{"compound": "ordered Sr0.5Ca0.5I2", "space_group": "P2/m, monoclinic", "system": "tellurium-on-iodine substitution (next to 1 Ca and 2 Sr), 1/16 substitution", "method": "LDA", "calculated widest gap near the Fermi level [eV]": 2.789, "calculated gap between filled and empty levels [eV]": 0.000}
{"compound": "YSc4In2N7", "space_group": "C2/m, monoclinic", "system": "lead-on-scandium substitution (site 2 of 2), 1/8 substitution", "method": "HSE06", "calculated widest gap near the Fermi level [eV]": 1.149, "calculated gap between filled and empty levels [eV]": 0.579, "net spin moment of the cell [μB]": 1, "largest spin moment on one atom [μB]": 0.206}
{"compound": "In3Ga3AlAs7", "space_group": "P1, triclinic", "method": "HSE06", "calculated widest gap near the Fermi level [eV]": 0.897, "calculated gap between filled and empty levels [eV]": 0.897}
{"compound": "sodalite-type Ca4Al6O13", "system": "sulfur-on-oxygen substitution (3-fold site), doped with 7.69% sulfur", "method": "DD-RSH-CAM", "calculated widest gap near the Fermi level [eV]": 6.568, "calculated gap between filled and empty levels [eV]": 6.568}
{"compound": "GaB2P2Sb", "space_group": "P3m1, trigonal", "method": "revPBE0", "calculated widest gap near the Fermi level [eV]": 1.597, "calculated gap between filled and empty levels [eV]": 1.597}
{"compound": "ordered Rb1.5K0.5AgSb", "space_group": "Pm, monoclinic", "system": "germanium-on-antimony substitution (site 2 of 2), 1/8 substitution", "method": "HISS", "remark": "doubtful", "calculated widest gap near the Fermi level [eV]": 0.973}
{"compound": "KZnB3O6", "space_group": "P-1, triclinic", "method": "r2SCAN0", "calculated widest gap near the Fermi level [eV]": 7.306, "calculated gap between filled and empty levels [eV]": 7.306}
{"compound": "Ga2AlN3", "space_group": "P-4m2, tetragonal", "system": "neutral gallium vacancy (site 1 of 3), simulation box of 48 atoms", "method": "r2SCAN0", "remark": "doubtful: the cell, or its vacuum, may be too small for this result", "calculated widest gap near the Fermi level [eV]": 2.054, "calculated gap between filled and empty levels [eV]": 2.054, "net spin moment of the cell [μB]": 1, "largest spin moment on one atom [μB]": 0.421, "observed": "Ga2AlN3 (alloy, P63mc): band gap 4.09 eV (film, photoluminescence peak)"}
{"compound": "SO3", "space_group": "P21/c", "system": "Br substituting for O (site 1 of 3), 1 in 24", "method": "HISS", "remark": "doubtful", "calculated widest gap near the Fermi level [eV]": 3.028}
{"compound": "Zn2GeO4", "space_group": "R-3", "system": "neutral O vacancy (site 3 of 4), 42-atom cell", "method": "HSE06", "calculated widest gap near the Fermi level [eV]": 3.109, "calculated gap between filled and empty levels [eV]": 3.109, "observed": "undoped Zn2GeO4 (R-3): band gap 4.68 eV"}
{"compound": "Ga2AlP3", "space_group": "P3m1, trigonal", "method": "HSE06@PBE", "calculated widest gap near the Fermi level [eV]": 2.175, "calculated gap between filled and empty levels [eV]": 2.175}
{"compound": "Sr2MgMoO6", "space_group": "P-1, triclinic", "system": "selenium-on-oxygen substitution (site 1 of 3), 1/18 substitution", "method": "HISS", "calculated widest gap near the Fermi level [eV]": 2.866, "calculated gap between filled and empty levels [eV]": 2.866, "observed": "undoped Sr2MgMoO6 (P-1): optical gap 2.7 eV (at room temperature, from the onset of optical absorption)"}
{"compound": "ordered Cd0.5Hg0.25Zn0.25Te", "space_group": "Pm, monoclinic", "system": "copper-on-mercury substitution, 1/4 substitution", "method": "PBEsol", "calculated widest gap near the Fermi level [eV]": 0.395, "calculated gap between filled and empty levels [eV]": 0.000}
{"compound": "ordered Sc0.5Ga0.25Al0.25N", "space_group": "P2/m, monoclinic", "system": "indium-on-aluminum substitution, 1/4 substitution", "method": "DSH", "calculated widest gap near the Fermi level [eV]": 2.894, "calculated gap between filled and empty levels [eV]": 2.894}
{"compound": "wolframite-type MgWO4", "system": "rhodium-on-tungsten substitution, 1/8 substitution", "method": "PBEsol", "remark": "doubtful", "calculated widest gap near the Fermi level [eV]": 1.741, "observed": "undoped MgWO4 (P2/c): band gap 4.95 eV (77 K, excitation threshold of thermally stimulated luminescence)"}
{"compound": "thortveitite-type Sc2Ge2O7", "space_group": "C2/m", "method": "GW (G0W0@r2SCAN)", "calculated widest gap near the Fermi level [eV]": 6.845, "calculated gap between filled and empty levels [eV]": 6.845}
{"compound": "LiScAs2O7", "space_group": "C2, monoclinic", "method": "r2SCAN", "calculated widest gap near the Fermi level [eV]": 4.647, "calculated gap between filled and empty levels [eV]": 4.647}
{"compound": "LiBiZr2O6", "space_group": "R3, rhombohedral", "system": "fluorine-on-oxygen substitution (site 2 of 2), doped with 16.7% fluorine", "method": "mBJ", "calculated widest gap near the Fermi level [eV]": 2.489, "calculated gap between filled and empty levels [eV]": 0.000}
{"compound": "kyanite (Al2SiO5)", "space_group": "P-1, triclinic", "system": "iridium-on-aluminum substitution (site 1 of 4), 1/8 substitution", "method": "HSE06", "calculated widest gap near the Fermi level [eV]": 4.656, "calculated gap between filled and empty levels [eV]": 4.656, "observed": "undoped Al2SiO5 (kyanite, P-1): band gap 9.4 eV (300 K, normal-incidence specular reflectance)"}
{"compound": "TaNbO5", "space_group": "C2, monoclinic", "method": "HSE06", "calculated widest gap near the Fermi level [eV]": 4.336, "calculated gap between filled and empty levels [eV]": 4.336}
{"compound": "In5GaP3As3", "space_group": "Pm, monoclinic", "method": "DD-r2SCANH", "calculated widest gap near the Fermi level [eV]": 0.855, "calculated gap between filled and empty levels [eV]": 0.855}
{"compound": "Sn3Ge5Se5Te3", "space_group": "Cm", "system": "As substituting for Se (site 1 of 4), 1 in 10", "method": "TM", "calculated widest gap near the Fermi level [eV]": 0.613, "calculated gap between filled and empty levels [eV]": 0.000}
{"compound": "ordered Ga0.75Al0.25P0.5As0.5", "space_group": "Amm2, orthorhombic", "system": "neutral interstitial oxygen atom, simulation box of 32 atoms", "method": "HSE06", "calculated widest gap near the Fermi level [eV]": 2.030, "calculated gap between filled and empty levels [eV]": 2.030}
{"compound": "cinnabar-type HgO", "system": "copper-on-mercury substitution, 1/12 substitution", "method": "DD-r2SCANH", "calculated widest gap near the Fermi level [eV]": 2.803, "calculated gap between filled and empty levels [eV]": 2.803, "net spin moment of the cell [μB]": 1, "largest spin moment on one atom [μB]": 0.749, "observed": "undoped HgO (Pnma): band gap 2.2 eV"}
{"compound": "Ag2CuPS4", "space_group": "I-4, tetragonal", "system": "germanium-on-phosphorus substitution, 1/4 substitution", "method": "HSE06", "calculated widest gap near the Fermi level [eV]": 2.343, "calculated gap between filled and empty levels [eV]": 0.000}
{"compound": "tetragonal LaVO4", "space_group": "I41/amd", "system": "Pt substituting for V, 12.5% Pt", "method": "r2SCAN", "calculated widest gap near the Fermi level [eV]": 0.882, "calculated gap between filled and empty levels [eV]": 0.882, "observed": "undoped LaVO4 (monoclinic monazite, P21/c): band gap 3.4 eV (powder, 300 K, diffuse reflectance)"}
{"compound": "Li2CdGeO4", "space_group": "Pmn21", "system": "Zn substituting for Cd, 1 in 4", "method": "HSE06", "calculated widest gap near the Fermi level [eV]": 4.291, "calculated gap between filled and empty levels [eV]": 4.291}
{"compound": "CaTlSbCl6", "space_group": "P312, trigonal", "method": "DD-RSH-CAM", "calculated widest gap near the Fermi level [eV]": 5.036, "calculated gap between filled and empty levels [eV]": 5.036}
{"compound": "ordered AlTa0.5Nb0.5O4", "space_group": "Cm, monoclinic", "system": "neutral aluminum vacancy (site 1 of 2), simulation box of 36 atoms", "method": "r2SCAN0", "remark": "doubtful", "calculated widest gap near the Fermi level [eV]": 3.294}
{"compound": "KBaVF6", "space_group": "P3m1, trigonal", "system": "neutral interstitial copper atom, simulation box of 27 atoms", "method": "HISS", "remark": "doubtful", "calculated widest gap near the Fermi level [eV]": 1.888}
{"compound": "zircon-type LuVO4", "space_group": "I41/amd, tetragonal", "system": "yttrium-on-lutetium substitution, 1/6 substitution", "method": "LDA", "calculated widest gap near the Fermi level [eV]": 2.833, "calculated gap between filled and empty levels [eV]": 2.833, "observed": "undoped LuVO4 (I41/amd): band gap 3.8 eV (single crystal)"}
{"compound": "Rb3OI", "space_group": "Pm-3m, cubic", "method": "DD-RSH-CAM", "calculated widest gap near the Fermi level [eV]": 3.405, "calculated gap between filled and empty levels [eV]": 3.405}